Calculated properties

In<sub>Si</sub> (3-fold site) in Si<sub>2</sub>CGe (Pmn2<sub>1</sub>) (6.25% In) was studied in DFT-PBEsol, where its lattice constant a equals 3.417 Å, its lattice constant b equals 7.160 Å, its lattice constant c equals 4.976 Å, its mean distance from the doped site to its 3 nearest neighbours equals 2.243 Å and its change in volume per atom equals 2.882 %. Ga<sub>Mg</sub> (site 1 of 3) in Mg<sub>5</sub>Zn<sub>2</sub>O<sub>7</sub> (I4/mmm) (20% Ga) was studied in DFT-PBE, where its lattice constant a equals 3.048 Å, its lattice constant c equals 30.75 Å, its mean distance from the doped site to its 6 nearest neighbours equals 2.222 Å and its change in volume per atom equals 4.422 %. LaRhSi<sub>3</sub> (I4mm) was studied in DFT-PBEsol, where its lattice constant a equals 4.248 Å, its lattice constant c equals 9.807 Å, its density equals 6.119 g/cm³, its mean distance to the nearest neighbour equals 2.525 Å and its shortest distance between two atoms equals 2.374 Å. Measurements on it find a = 4.269, c = 9.836 Å (BaNiSn3-type tetragonal, 300 K, powder X-ray diffraction). Si substituting for As (next to 1 Ga and 3 In) in InGaAs2 (P3m1) (1 in 18) was studied in DFT-PBEsol, where its lattice constant a equals 4.131 Å, its lattice constant c equals 6.875 Å, its mean distance from the doped site to its 4 nearest neighbours equals 2.503 Å and its change in volume per atom equals -0.350 %. Within DFT-PBE, ScTaInC (P-6m2) is found to have a lattice constant a of 3.237 Å and a lattice constant c of 14.86 Å. Al<sub>Cd</sub> (site 2 of 2) in cadmium telluride (C2) (under -1.5% of biaxial strain in the (10-10) plane, 1 in 12) was studied in DFT-PBE (remark: doubtful), where its lattice constant a equals 8.136 Å. PdAg<sub>3</sub> (Pnnm) was studied in DFT-PBE, where its lattice constant a equals 4.977 Å, its lattice constant b equals 9.462 Å, its lattice constant c equals 2.907 Å, its density equals 10.43 g/cm³, its mean distance to the nearest neighbour equals 2.875 Å and its shortest distance between two atoms equals 2.873 Å. Within DFT-PBEsol, C<sub>N</sub> in indium nitride (F-43m) (1 in 16) is found to have a lattice constant a of 4.997 Å, a mean distance from the doped site to its 4 nearest neighbours of 2.163 Å and a change in volume per atom of 0.450 %.